DFT results

When a neutral Hf vacancy (site 3 of 3) in Hf3Zr4TiN8 [Cm] (48-atom cell, from the pure elements) is calculated with PBEsol, the formation energy is 2.8 eV.
When Cl substituting for Te (site 4 of 4) in Pb7SSe2Te4 [P1] (1 in 8) is calculated with r2SCAN (remark: doubtful: it includes the strain energy of another functional's geometry), the substitution energy is -0.5 eV.
We ran MVS on AgZn2GaSe4 [I-42m] and found that its computed widest gap near the Fermi level is 2.130 eV and its computed gap between filled and empty levels is 2.130 eV.
When SrAgAuSnS4 [C2] is calculated with PBEsol, the volume is 24 Å³/atom.
When Zr3RuO [Cmcm] is calculated with HSE06, the computed band gap is 0.0 eV.
When Fe2O3 (R-3c) is measured, a = 5.035, c = 13.748 Å (corundum type (alpha), single crystal, hexagonal setting, single-crystal synchrotron XRD). We ran r2SCAN on Fe2O3 [R-3c] and found that its lattice constant a is 4.778 Å and its lattice constant c is 13.12 Å.
When Al substituting for Ga (8-fold site) in Ca2Au4AgGa3 [P-4m2] (8.33% Al) is calculated with r2SCAN, the lattice constant a is 4.323 Å, the lattice constant c is 11.06 Å, the mean distance from the doped site to its 8 nearest neighbours is 2.858 Å and the change in volume per atom is -0.071 %.
When the (10-10) surface of Sc4IrCu2Zn [R-3m] (5.3 Å film) is calculated with PBEsol, the density of states within about 0.2 eV of the Fermi level is 0.897 states/eV per atom.